First-principles data

| compound | symmetry | system | functional | remark | result | experiment |
|---|---|---|---|---|---|---|
| tetragonal MoTaN | #129 | - | DFT (PBEsol) | - | volume 12.4 Å³ per atom | volume 12.34 Å³/atom (diffraction) |
| hexagonal YNi3Zn2 | #191 | - | SevenNet-l3i5 (machine-learned potential) | - | bulk modulus 133 GPa | - |
| monoclinic GeSSe | #11 | - | r²SCAN+rVV10 | without LO-TO splitting | top optical phonon 358 cm⁻¹ | - |
| Fr2Cu2TiTe4 | C222 | - | DFT (PBEsol) | doubtful | static permittivity 10.5 | - |
| CsKSn2O3 | C2 | - | DFT (PBEsol) | - | lowest optical phonon at the zone centre (negative if imaginary) 52.72 cm⁻¹; mean electronic relative permittivity 4.858; long-wavelength refractive index (mean over directions) 2.204 | - |
| cubic RuCuP | #216 | on the lattice of RuPdP | SOGGA | without LO-TO splitting | top optical phonon 335 cm⁻¹ | - |
| tetragonal Mg4LaZn3 | #123 | - | DFT (PBEsol) | - | lowest optical phonon at the zone centre (negative if imaginary) 70.21 cm⁻¹ | - |
| tetragonal SrAgSi3 | #107 | +2.4% biaxial strain in the (110) plane, other dimensions held | DFT (PBEsol) | - | density of states within about 0.2 eV of the Fermi level 0.241 states/eV per atom; energy relative to the unstrained cell 11.74 meV/atom; mean in-plane stress, positive in tension 3.864 GPa | - |